Calculated properties

Sn3S5Se (space group No. 156), pressure: 0.5 GPa by PBE+D3(BJ) → atomic volume 22.6 Å3/atom
Ni5Ga3 (space group No. 65), under uniaxial strain of -1% in the [001] direction by DFT (r2SCAN) → atomic volume 11.5 Å3/atom [measured: unstrained Ni5Ga3 (Cmmm): volume = 11.92 Å³/atom (diffraction)]
Al3V3As8 (space group No. 174) by PET-OMat-S (machine-learned potential) → atomic volume 24.8 Å3/atom
NaYbSe2 (space group R-3m) by DFT (PBE) → atomic volume 25.2 Å3/atom [measured: volume = 24.67 Å³/atom (298 K, diffraction)]
WMoB4 (space group P-3m1), P-3m1 order with 0% unlike pairs by DFT (PBEsol) → atomic volume 9.0 Å3/atom
TiMoN2 (space group No. 9), biaxially strained by +0.75% in the (100) plane by PET-OMat-S (machine-learned potential) → atomic volume 10.1 Å3/atom
ordered Sc0.5In0.5N (space group No. 166), under uniaxial strain of +3% in the [1-100] direction by DFT (PBEsol) → atomic volume 12.2 Å3/atom
Ag5InSnSb (space group No. 25) by PW91 → atomic volume 21.0 Å3/atom